Zr<sub>3</sub>BC<sub>3</sub> (P4/mmm)
functional: DFT-r2SCAN
atomic volume: 12.4 Å3/atom

CdSnO<sub>3</sub> (cadmium metastannate) (P2<sub>1</sub>/m), -2.25% uniaxial strain along [010]
functional: WC
atomic volume: 15.2 Å3/atom

ordered RhZn<sub>2</sub>Ge<sub>0.5</sub>Si<sub>0.5</sub> (P-6m2)
functional: r²SCAN+D3(BJ)
atomic volume: 14.6 Å3/atom

MgTe (magnesium telluride) (P4<sub>2</sub>/mnm), at 4 GPa
functional: DFT (LDA)
atomic volume: 23.9 Å3/atom
measured: MgTe (P63mc) at ambient pressure: volume = 32.42 Å³/atom (diffraction)

Cs2AgPbF6 (Fm-3m)
functional: DFT-HSE06
atomic volume: 20.2 Å3/atom

Ca4Ag3AuAs4 (Imm2)
functional: DFT-r2SCAN
atomic volume: 22.3 Å3/atom

Pb<sub>2</sub>SnSe<sub>2</sub>Te (P-3m1), +3% biaxial strain in the (10-10) plane
functional: TM
atomic volume: 30.4 Å3/atom

CsRbH2S2 (Pm), +1.5% biaxial strain in the (100) plane
functional: HISS
atomic volume: 29.4 Å3/atom